Simulation summary

Crystal & Symmetry & Theory & Result & measured \\
\hline
Ba$_2$Pd intermetallic & Pa-3 & r2SCAN & magnetization M 0.00 μB per atom & - \\
TiBeGe & P63/mmc & r2SCAN & lowest principal value of ρ$_e$-ph at 300 K from the r2SCAN functional 16.57 uOhm cm; r2SCAN electrical resistivity anisotropy ratio (max/min) 1.18; ρ$_{ph}$(77 K) from Ziman's formula with r2SCAN 1.71 uOhm cm; r2SCAN relative temperature coefficient of the electron-phonon resistivity, d(ln ρ)/dT, at 300 K 0.413 % per K; r2SCAN Drude scattering time τ at 300 K 33.1 fs; Drude plasma frequency calculated with r2SCAN 2.83 eV & - \\
NdOsRhB$_2$ (neodymium osmium rhodium boride) & Fdd2 & PBEsol, quasi-harmonic to first order & average linear thermal expansion coefficient at 300 K (PBEsol) 5.3 ppm/°C; average α$_L$ (PBEsol, 300–1000 K) 6.2 ppm/°C; Grüneisen γ (PBEsol, 300 K) 1.30; α$_V$ B$_T$ (300 K, PBEsol) 2.99 MPa/K & - \\
NaNbMoO$_6$ (sodium niobium molybdenum oxide) & R3 & r2SCANh & theoretical E$_g$^dir 3.56 eV; mass per unit volume 4.47 g cm⁻³ & - \\
Hf3W2NiSi3 & Amm2 & r2SCAN & cell volume per atom 15.8 Å³/atom & - \\
YMgAg intermetallic & P-62m & r2SCAN, for the best-conducting or the mean polarisation & lowest plasmon excitation energy (polarization-averaged or polarized along the best-conducting direction) 11.48 eV & - \\
Zr7Zn & Cmm2 & PBEsol & formation energy -0.02 eV per atom & - \\
zinc-blende GaP & F-43m & r2SCAN & electron DOS mass 1.299 mₑ; effective electron mass m$_n$* in the direction of lowest mass 0.34 mₑ; maximum directional electron effective mass 0.34 mₑ; interband spacing to the next-higher band at the electron band edge 0.58 eV; m*$_{DOS}$,h 1.392 mₑ; minimum eigenvalue of the hole effective-mass tensor 0.406 mₑ & electron mass 0.25 m_e (n-type, cyclotron mass, B along [100], pulsed-field cyclotron resonance), hole mass 0.67 m_e (300 K) \\
BiSbS$_2$I$_2$ & Pmc2$_1$ & r2SCAN+rVV10 & magnetization M 0.00 μB per atom & - \\
LuYSb$_2$ (lutetium yttrium antimonide) & R-3m & phonons alone in r2SCAN, at 300 K & mean free path of conduction electrons at 300 K with the r2SCAN meta-GGA 33.5 nm & - \\
double perovskite ZnSr$_2$TeO$_6$ & I4/m & HSE06 & theoretical energy gap 3.58 eV & ZnSr2TeO6 (C2/m): band gap 4.14 eV (powder, 298 K, diffuse reflectance) \\
2H-molybdenum disulfide & P6$_3$/mmc & r2SCAN+D4 & cell volume per atom 18.2 Å³/atom & volume 17.73 Å³/atom (diffraction) \\